Simulation summary

Formula  Symmetry  System  expt.  Method  Remark  Result
ZrGeS₂Se₂  No. 164  -  -  rVV10  -  minimum optical phonon frequency ω_min at the Γ point (imaginary modes negative) 23.15 cm^-1
SrS₂  No. 140  at 1.5 GPa  -  PBEsol+D3(BJ)  -  calculated direct gap E_g,dir 1.766 eV
LiRuGa₂  No. 225  -  -  SG4  -  ΔH_f -0.35 eV per atom
Pb₃CdTe₄  No. 12  -  -  PET-OMAD-S (machine-learned potential)  -  ΔH_f -0.34 eV per atom
Ba₂CuZn  No. 160  -  -  HSE06+D3(BJ)  -  calculated energy band gap 0.00 eV
Li₄Sr₃SnGeN₆  No. 8  -  -  DFT (PBEsol)  -  average volume per atom 13.5 Å³/atom
HP3-SiS₂  -  -1.6% equibiaxial strain in (001)  -  GW (G0W0@r²SCAN)  -  calculated energy band gap 4.59 eV
Al  No. 166  -  -  BEEF-vdW  -  density of electronic states g(E) within roughly 0.4 eV on either side of the Fermi level 0.227 states/eV per atom
Ca2Ga2Se5  P-3m1  -  -  r²SCAN+rVV10  -  calculated energy band gap 0.36 eV
MgGa₂GeN₄  No. 121  -  -  DFT (PBEsol)  -  incompressibility 173 GPa
KAuC₂  No. 123  -  -  WC  -  calculated energy band gap 1.94 eV
Ca₃Sn₂GeTe₆  No. 1  -  -  r2SCAN meta-GGA  -  ΔH_f -1.03 eV per atom
YIr₃B₂  No. 191  -  -  HSE06 hybrid DFT  -  calculated energy band gap 0.00 eV
LaCuS₂  No. 156  at 1 GPa  -  r2SCAN meta-GGA  -  low-frequency dielectric constant 15.0
VRh  No. 10  +1% equibiaxial strain in (001)  unstrained VRh (P4/mmm): volume 13.58 Å³/atom (diffraction)  PET-OMat-S (machine-learned potential)  -  average volume per atom 13.8 Å³/atom
CaPdGa2Ge  I4mm  -  -  DFT (PBEsol)  -  minimum optical phonon frequency ω_min at the Γ point (imaginary modes negative) 94.32 cm^-1; phonon-limited basal-plane resistivity at room temperature 16.05 μΩ·cm; ρ_ph(300 K) along c 22.19 μΩ·cm; electron-phonon coupling strength λ 0.451; electronic mean free path ℓ at room temperature 7.915 nm
Ni₃Zn₃Ga  No. 166  -  -  HISS  doubtful  density of electronic states g(E) within roughly 0.2 eV on either side of the Fermi level 0.243 states/eV per atom
TiSi₂C₃  No. 156  -  -  HSE06 hybrid DFT  -  calculated direct gap E_g,dir 2.016 eV
TiAg₂  No. 63  -  -  r2SCAN meta-GGA  not the ground state  ΔH_f 0.03 eV per atom
Cd3Hg2Se5  R3m  -  -  r2SCAN meta-GGA  -  ΔH_f -0.56 eV per atom
MgNiIn  No. 107  -  -  SevenNet-l3i5 (machine-learned potential)  -  incompressibility 73 GPa
Y₃Mg  No. 221  -  -  DFT (PBEsol)  -  ρ 4.195 g/cc; average distance from each atom to its closest neighbor 3.441 Å; unit-cell parameter a 4.866 Å; mean Mg-site bond distance (CN = 12) 3.441 Å
AgCuCdGeSe₃S  No. 1  -  -  SOGGA  -  ΔH_f -0.28 eV per atom
ZrTiGe  No. 189  -  -  DFT (PBEsol)  -  ΔH_f -0.83 eV per atom
chalcopyrite LiGaSe₂  -  -  -  MACE-MPA-0+D3(BJ) (machine-learned potential)  -  second-order elastic constant C44 29.83 GPa; highest Γ-point phonon frequency of the simulation cell 379.6 cm^-1; VRH Poisson's ratio 0.300; polycrystalline P-wave velocity 3.952 km/s; transverse sound velocity v_t of the polycrystalline aggregate 2.112 km/s; θ_D^el 247.6 K
Ti₆AlSi  No. 187  -  -  HSE06 hybrid DFT  -  density of electronic states g(E) within roughly 0.2 eV on either side of the Fermi level 0.426 states/eV per atom
Co4ZrTaSi4  Cmmm  -0.8% biaxial strain in the (001) plane  -  HSE06 hybrid DFT  -  calculated energy band gap 0.00 eV
Cd₃Zn₃S₄Te₂  No. 156  -  -  HSE06 hybrid DFT  -  average volume per atom 25.6 Å³/atom
InGaPBi  No. 9  -  -  r2SCAN meta-GGA  -  mean In-site bond distance (CN = 2) 2.586 Å
TaW₂Ga  No. 123  -  -  r²SCAN+rVV10  -  calculated energy band gap 0.00 eV
ZrAgPdAu  No. 47  -  -  vdW-DF-cx  -  density of electronic states g(E) within roughly 0.2 eV on either side of the Fermi level 0.744 states/eV per atom; mean carrier speed at the Fermi energy 4.298 10⁵ m/s
Ca2Ag6AlGa3  P-6m2  -  -  PET-OMat-S (machine-learned potential)  without LO-TO splitting  maximum zone-center phonon frequency (no LO-TO splitting) 286 cm^-1